Simulation summary

When a (001) film of Al (about 10 Å thick, with Ni for the outermost Al) is calculated with DFT (PBEsol), the work function is 4.56 eV.

When Sn2PbSeTe2 (space group P3m1) is calculated with PET-OMat-S (machine-learned potential), the energy of formation is -0.38 eV per atom.

We ran DFT (PBE) on Mn<sub>2</sub>ZnAl (space group P4/mmm) and found that its lattice constant a is 2.739 Å, its lattice constant c is 7.103 Å, its density is 6.301 g/cm³, its mean distance to the nearest neighbour is 2.624 Å and its shortest distance between two atoms is 2.620 Å.

We ran DFT (PBEsol) on neutral H in an interstitial position in TaWMoP<sub>3</sub> (space group P3m1) (24-atom supercell, elemental reference states) and found that its defect formation energy is 0.12 eV.

We ran PET-OMat-S+D3(BJ) (machine-learned potential) on a sheet of GeSSe (space group P3m1) (2 layers) and found that its cleavage energy is 0.34 J/m².

When a (010) slab of M'-type YTaO<sub>4</sub> (16.6 Å thick) is calculated with DFT-LDA, the electron affinity is 3.88 eV.

When a freestanding sheet of BiSbSe<sub>2</sub>Te (space group R3m) (1L) is calculated with HSE03, the computed band gap is 1.22 eV. Experiment gives bulk BiSbSe2Te (alloy, R-3m) a band gap of 0.16 eV (300 K, onset of infrared transmittance).

When As substituting for P (site 2 of 3) in In2Al2P3Sb (space group Pm) (1 in 12) is calculated with DFT (PBE) (remark: doubtful: it includes the strain energy of another functional's geometry), the substitution energy is 0.05 eV.

When NaTh<sub>3</sub> (space group Pm-3m) is calculated with DFT (PBEsol), the volume is 30.3 Å³ per atom.

When substitutional vanadium on the Zr site in HfZr<sub>2</sub>TiO<sub>8</sub> (space group C222) (with 25% vanadium) is calculated with DFT (PBEsol), the net spin moment of the cell is 1 μB and the largest spin moment on one atom is 0.706 μB.

We ran DFT (PBE) on a (100) slab of BeZn<sub>4</sub>Se<sub>5</sub> (space group I-4m2) (4.0 Å thick) and found that its electron affinity is 3.26 eV.

We ran DFT (PBEsol) on Mg<sub>8</sub>ZnCdO<sub>10</sub> (space group C2/m) and found that its hole mass (harmonic mean over directions) is 2.071 m_e.

We ran DFT (PBE) on a (001) slab of WSBr (space group F-43m) (15.1 Å thick) and found that its ionization potential is 4.57 eV.

When a (001) slab of FeSi-type RhGe (4.9 Å thick) is calculated with DFT (PBEsol), the surface energy is 1.30 J/m².

We ran RPBE+D3 on a freestanding sheet of Sb<sub>4</sub>SeTe<sub>5</sub> (space group P2/m) (3-layer slab) and found that its mean electron mass is 0.10 electron masses.

We ran DFT (PBEsol) on a freestanding sheet of PtPdS<sub>4</sub> and found that its ionization potential is 6.28 eV.

We ran PET-MAD-S 1.6 (machine-learned potential) on substitutional C on the P site in Ga<sub>2</sub>NP (space group P3m1) (substituted fraction x = 1/9) and found that its substitution energy is 1.38 eV.

We ran rVV10 on a sheet of MoWTe4 (space group C2/m) (4 layers) and found that its electron affinity is 4.00 eV.

When a (010) slab of HfTiGe<sub>2</sub> (space group Amm2) (5.7 Å thick) is calculated with AM05, the computed band gap is 0.00 eV.

We ran DFT-LDA on a (001) slab of HfTiN<sub>2</sub> (space group Pmmn) (5.3 Å thick) (remark: doubtful: it includes the strain energy of another functional's geometry) and found that its surface energy is 2.92 J/m².

We ran HSE06@PBE on a (110) slab of zinc-blende AlP (13.6 Å thick) and found that its ionization potential is 6.18 eV.

When substitutional Mn on the Li site in LiOH (space group P4/nmm) (-1% biaxial strain in the (001) plane, 1/8 doping) is calculated with PBE+D3(BJ), the net spin moment of the cell is 4.031 μB and the largest spin moment on one atom is 3.733 μB.

We ran DFT-LDA on Mn2BiSbSe4I2 (space group Cm) (remark: doubtful) and found that its hole mass (harmonic mean over directions) is 1.266 m_e.

We ran DFT (PBE) on Ti substituting for Ga (site 3 of 3) in GaAlAs2 (space group P3m1) (1 in 9) (remark: doubtful: it includes the strain energy of another functional's geometry) and found that its substitution energy is 0.55 eV.